DFT results

* rhombohedral ScLaO3 [R-3c]: r2SCAN+rVV10 ρ 5.85 g/cm³, decomposition energy (negative if stable) 21 meV per atom, cohesive energy 7.27 eV atom⁻¹; vs experiment: ScLaO3 (perovskite, Pnma): density = 5.786 g/cm³ (from unit-cell volume)
* Li4Bi2O5 [P-1]: DFT-r2SCAN r2SCAN electronic dielectric constant 4.24
* tetragonal AlKTe2 [I4/mcm]: DFT-r2SCAN calculated minimum vertical gap between the valence and conduction bands 2.22 eV
* B2 RhMg: DFT-r2SCAN ρ 7.16 g/cm³, decomposition energy (negative if stable) -59 meV per atom, cohesive energy 4.04 eV atom⁻¹, DOS at the Fermi level 0.45 per eV per atom
* trigonal Zn8Ge8WTe7O48 [P312]: r2SCANh net spin moment 0.0 μB/atom
* tetragonal GaCd2AgS4 [I-42m]: r2SCAN+rVV10 ΔHf -0.7 eV atom⁻¹
* orthorhombic Sc3BiS6 [Pnma]: r2SCAN+rVV10, without spin-orbit coupling, over all directions me* 2.09 m_0
* K2GeTe4 [P21/c]: r2SCAN+rVV10 calculated electronic band gap 1.3 eV
* (01-18)-oriented norsethite BaMgC2O6 surface [R-3c]: r2SCAN+rVV10 E_surf 0.6 J m⁻²
* (100)-oriented monoclinic CrNiTe4 surface [P2/m]: r2SCAN+rVV10 E_surf 0.3 J m⁻²
* (20-3)-oriented monoclinic NiTaCs2Se4 surface [C2/c]: r2SCAN+rVV10 E_surf 0.3 J m⁻²
* (11-21)-oriented hexagonal ZnTe surface [P6_3mc]: r2SCAN+rVV10 E_surf 0.5 J m⁻²; vs experiment: ZnTe (F-43m): surface energy = 0.56 J/m² ((110) face, fracture energy, fracture experiments)
* AcIr2In2 [I4/mmm]: r2SCAN+rVV10 bulk modulus B 120 GPa
* monoclinic Ga2Se3 [P2_1/m]: r2SCAN+D4 bulk modulus B 20 GPa; vs experiment: Ga2Se3 (Cc): bulk modulus = 51 GPa (powder, high-pressure X-ray diffraction)
* (01-1)-oriented triclinic Cd4Ag5Li surface [P-1]: DFT-r2SCAN E_surf 0.8 J m⁻²
* triclinic Ni2Co13 [P-1]: DFT-r2SCAN maximum atomic magnetic moment μ_max 2.06 Bohr magnetons, magnetization 1.88 T, abs(P(EF)) 70 %, E(lowest non-FM order) − E(FM) 68 meV per magnetic atom